| Compound | Symmetry | Case | Theory | Remark | Result | observed |
|---|---|---|---|---|---|---|
| C3GeSi6 | #160 | - | DFT-HSE06 | - | formation energy 0.34 eV per atom | - |
| B19 PtTi | #51 | under biaxial strain of -2% in the (001) plane | SCAN+rVV10 | - | volume 14.6 Å³ per atom | unstrained PtTi (Pm-3m): volume 16.26 Å³/atom (diffraction) |
| SSeZr | #11 | under biaxial strain of -1.5% in the (100) plane | HSE06+D3 | without LO-TO splitting | highest zone-center phonon frequency 330 cm⁻¹ | - |
| AsCaFZn | #129 | - | DFT-PBEsol | - | volume 17.0 Å³ per atom | - |
| tetragonal AgGaS2 | - | -1.5% [001] uniaxial strain | DFT-r2SCAN | - | static dielectric constant 9.0 | unstrained AgGaS2 (I-42d): static permittivity 8.41 (average over crystal directions) |
| Cd6S3Se2Te | #156 | - | HISS | - | mean electron effective mass 0.16 electron masses | - |
| GaTaTiZn | #119 | - | r2SCAN+SOC | - | density of states within about 0.2 eV of the Fermi level 0.545 states/eV per atom; mean Fermi velocity 4.452 10⁵ m/s | - |
| CuS | #186 | under biaxial strain of +2.4% in the (0001) plane, other dimensions fixed | AM05 | - | density of states within about 0.4 eV of the Fermi level 0.841 states/eV per atom | - |
| Br2Cl4PdSe2 | #2 | at a pressure of 4 GPa | rVV10 | - | lowest optical phonon at the zone centre (negative if imaginary) 50.64 cm⁻¹ | - |
| As3SSc4 | #65 | - | DFT-PBEsol | - | density of states within about 0.2 eV of the Fermi level 0.233 states/eV per atom; shear modulus (Hill average) 63.21 GPa; Young's modulus (Hill average) 155.5 GPa; Poisson's ratio (Hill average) 0.230; longitudinal speed of sound in a polycrystal 6.168 km/s; transverse speed of sound in a polycrystal 3.653 km/s | - |
| HgLi2Te2 | #139 | - | DFT-r2SCAN | - | onset of strong absorption (10 per μm) 2.631 eV; reflectance at 589 nm 24.08 %; refractive index at 589 nm 2.912; extinction coefficient at 589 nm 0.197; refractive index at 193 nm 1.468; extinction coefficient at 193 nm 1.996 | - |
| BiCsTe2 | #166 | - | DFT-r2SCAN | without LO-TO splitting | highest zone-center phonon frequency 126 cm⁻¹ | - |
| SrSn2Te3 | P-3m1 | - | DFT-PBEsol | - | bulk modulus 42 GPa | - |
| GaSCl | P21/m | on the lattice of AlSCl | HSE06+D3 | - | lowest optical phonon at the zone centre (negative if imaginary) 59.96 cm⁻¹ | - |
| 1T-Te2V | - | sheared by +6.75% between the [1-100] and [11-20] axes | r2SCAN+D3(BJ) | without LO-TO splitting | highest zone-center phonon frequency 268 cm⁻¹ | - |
| Pb3SSeSnTe2 | #6 | - | DFT-PBEsol | - | formation energy -0.42 eV per atom | - |